Q: What does r²SCAN give for Sc2Cu6Zn in P-3m1?
A: The Sc-3d N(EF) per eV per Sc atom is 0.96, the Cu-3d N(EF) per eV per Cu atom is 0.11 and the Zn-3d N(EF) per eV per Zn atom is 0.012.

Q: What does r²SCAN give for Fe2IrPt in P4/mmm?
A: The reflectance at a wavelength of 450 nm is 68 %, the reflectance at a wavelength of 550 nm is 67 %, the reflectance at a wavelength of 633 nm is 63 % and the reflectance at a wavelength of 650 nm is 64 %.

Q: What does r²SCAN give for rhombohedral Ca3AgAl8 in R3m, rhombohedral?
A: The DOS at the Fermi level is 0.47 per eV per atom.

Task: estimate the r²SCAN+rVV10 result for orthorhombic FeOTe in Pmma, orthorhombic.
Answer: logarithmic derivative of the magnetic moment with respect to volume 0.09 and incompressibility K 83.7 GPa

Task: estimate the r²SCAN+rVV10 result for Cs2CuBr4 in Pnma.
Answer: hole effective mass along b 0.75 mₑ, a-axis hole mass mh,a 10 mₑ and hole mass parallel to the c-axis 15 mₑ

Task: estimate the r²SCAN+U+rVV10 result for monoclinic Cs2WCl4F2 in C2/m, monoclinic.
Answer: net spin moment 0.00 μB per atom

In experiments on LiBaSbS3 (Pbam), the volume is 25.98 Å³/atom (293 K, diffraction).
Q: What does r²SCAN+rVV10 give for orthorhombic LiBaSbS3 in Pbam, orthorhombic?
A: The average volume per atom is 26.0 A^3/atom.

Q: What does r²SCAN+rVV10 give for triclinic C16H19NO2S in P-1, triclinic?
A: The S quadrupolar coupling magnitude is 5.94 MHz and the highest zero-field quadrupole resonance frequency of the S nuclei is 3.02 MHz.